Simulation summary

tetragonal MgTi<sub>4</sub>O<sub>8</sub> (I-4m2, #119), neutral titanium self-interstitial, 26-atom cell by r²SCAN → maximum host-atom displacement 1.998 angstrom
monoclinic MnPt<sub>2</sub>Ag (P2/m, #10), copper substituting for platinum, 1 in 16 by r²SCAN → substitution energy E<sub>sub</sub> 0.57 eV
Ba3LaRu2O9 (P63/mmc) by PBEsol+DMFT → maximum long-time d-shell magnetic moment in the paramagnetic phase 1.344 μB, largest unscreened (instantaneous) d-shell local moment 1.953 μB
Ba2ThAg2Se5 (C2/m), Rb substituting for Ba, 1 in 6 by r²SCAN+D3(BJ) (remark: doubtful) → substitution energy E<sub>sub</sub> 2.96 eV
cubic Zr<sub>3</sub>Sn(111) surface (Pm-3m, #221), 15.3 Å film by v2-sregTM → calculated band gap 0.00 eV; vs experimental value: bulk Zr3Sn (A15, Pm-3n): band gap = 0 eV (a metal, no gap)
LaPdGaAl (R3m), Cd substituting for Ga, 1 in 8 by r²SCAN → length of lattice vector a 4.289 angstrom, c 16.55 angstrom, average distance from the dopant site to its 6 nearest neighbors 2.798 angstrom, relative change in volume per atom 1.017 %
monoclinic HfZrSeTe<sub>3</sub> (Cm, #8), nanosheet, 2 layers by r²SCAN → mean density of states in a window of roughly ±0.2 eV centred on E<sub>F</sub> 0.127 states/eV per atom
Mo2As2P (Cm) by r²SCAN → volumetric mass density 7.346 g cm⁻³, average nearest-neighbor distance 2.455 angstrom, length of lattice vector a 13.35 angstrom, cell parameter along the b axis 3.225 angstrom, c 9.520 angstrom, β (conventional cell) 124.7 deg
triclinic Hf<sub>5</sub>Ti<sub>3</sub>C<sub>8</sub> (P1, #1) by r²SCAN+SOC → mean density of states in a window of roughly ±0.4 eV centred on E<sub>F</sub> 0.136 states/eV per atom
tetragonal FeCoNi<sub>4</sub>S<sub>8</sub> (I-4m2, #119), neutral cobalt antisite on the nickel site, 28-atom cell by HSE → mean density of states in a window of roughly ±0.4 eV centred on E<sub>F</sub> 0.336 states/eV per atom
cubic Mg<sub>4</sub>HfZr<sub>3</sub>Rh<sub>4</sub>Ga<sub>4</sub> (P-43m, #215) by HSE (remark: doubtful: it includes the strain energy of another functional's geometry) → formation enthalpy -0.66 eV/atom
monoclinic Ga<sub>3</sub>Al<sub>5</sub>N<sub>4</sub>P<sub>4</sub> (Pm, #6), neutral gallium-site vacancy (next to 3 N), 32-atom cell, from the pure elements by GGA-PBEsol → E<sub>f</sub> 3.49 eV
monoclinic Sc<sub>2</sub>Mo<sub>2</sub>C<sub>3</sub>(001) surface (C2/m, #12), 10.3 Å film by LDA (remark: doubtful: it includes the strain energy of another functional's geometry) → surface formation energy 2.43 J/m2
orthorhombic Ca<sub>2</sub>SnTe<sub>3</sub> (Immm, #71) by HSE → modulus of rigidity (Hill average) 24.66 GPa, isotropic Young's modulus in the Voigt–Reuss–Hill (VRH) scheme 61.60 GPa, isotropic Poisson ratio (VRH) 0.249, polycrystalline longitudinal elastic wave velocity v<sub>l</sub> 3.867 km s⁻¹, transverse wave speed c<sub>T</sub> in a polycrystalline solid 2.236 km s⁻¹, Debye temperature from elastic constants 231.2 K
rhombohedral Ca<sub>4</sub>As<sub>2</sub>BrI (R-3m, #166) by r²SCAN → average volume per atom 29.8 A^3/atom
2H-AgNiO<sub>2</sub> (P6<sub>3</sub>/mmc, #194), neutral nickel-site vacancy, 32-atom cell by r²SCAN (remark: doubtful: the cells may differ in a second way, such as a distortion that only some of them made, so their differences needn't come from the stated change) → mean density of states in a window of roughly ±0.4 eV centred on E<sub>F</sub> 0.330 states/eV per atom, near-E<sub>F</sub> spin polarization 63.84 %, maximum atom-resolved spin moment 1.145 μB
trigonal Pd<sub>2</sub>AuSe<sub>3</sub> (P-3m1, #164), neutral palladium self-interstitial, 36-atom cell, from the pure elements by GGA-PBEsol → E<sub>f</sub> -0.20 eV
trigonal InAl<sub>3</sub>As<sub>3</sub>Sb(11-20) surface (P3m1, #156), 4.2 Å film by GAM (remark: doubtful: it includes the strain energy of another functional's geometry) → surface formation energy 0.34 J/m2
tetragonal TaSiTe (P4/nmm, #129), nanosheet, 3 layers by rVV10 → work function 4.33 eV
BaAg2SiSe4 (I-42m), Cd substituting for Ag, 25% Cd by r²SCAN → length of lattice vector a 7.223 angstrom, c 8.245 angstrom, average distance from the dopant site to its 4 nearest neighbors 2.805 angstrom, relative change in volume per atom 2.247 %
stannite-type Cu<sub>2</sub>CdSnSe<sub>4</sub> by rev-vdW-DF2 → calculated largest gap near E<sub>F</sub> 0.473 eV, calculated highest occupied to lowest unoccupied eigenvalue gap 0.000 eV; vs experimental value: band gap = 0.94 eV (stannite, direct)
orthorhombic LuScCu<sub>2</sub>O<sub>2</sub>SeS (Imm2, #44) by SevenNet-0 (machine-learned potential) → average volume per atom 14.7 A^3/atom
BaSr2Fe2O6 (I4/mmm), (101) surface, 7.6 Å film by HISS (remark: not the ground state) → maximum atom-resolved spin moment 4.050 μB
C15 ZrNi<sub>2</sub> by HSE → mean density of states in a window of roughly ±0.4 eV centred on E<sub>F</sub> 0.627 states/eV per atom
MgSnSi<sub>2</sub>O<sub>6</sub>, neutral oxygen-site vacancy (next to 1 Mg and 2 Si) in a sheet, 30-atom cell by HSE → calculated largest gap near E<sub>F</sub> 2.871 eV, calculated highest occupied to lowest unoccupied eigenvalue gap 2.871 eV
monoclinic Ba<sub>4</sub>PtPdBr<sub>2</sub> (P2/m, #10), neutral palladium-site vacancy, 32-atom cell, from the pure elements by LDA (remark: doubtful: it includes the strain energy of another functional's geometry) → E<sub>f</sub> 1.33 eV
monoclinic Fe<sub>3</sub>Co<sub>8</sub>Pd<sub>2</sub> (C2/m, #12) by r²SCAN → calculated band gap 0.00 eV
orthorhombic Nb<sub>3</sub>AsP<sub>2</sub> (Fdd2, #43) by LDA (remark: doubtful: it includes the strain energy of another functional's geometry) → formation enthalpy -0.98 eV/atom
L12 TiCo<sub>3</sub>(311) surface, 6.4 Å film by r²SCAN (remark: doubtful) → average nearest-neighbor distance 2.377 angstrom, separation of the film's two opposite outermost atomic planes 5.355 angstrom, min. internuclear distance 2.280 angstrom
NbCo<sub>3</sub>, (0001)-oriented film, about 14 Å thick, with Ir for the outermost Co by r²SCAN → work function 5.38 eV
orthorhombic La<sub>4</sub>PtSeS<sub>2</sub> (Imma, #74) by GGA-PBEsol → mean density of states in a window of roughly ±0.4 eV centred on E<sub>F</sub> 0.645 states/eV per atom
La3Ga5SnO14 (P321) by HSE → calculated band gap 5.20 eV; vs experimental value: band gap = 4.6 eV (UV-vis absorption edge)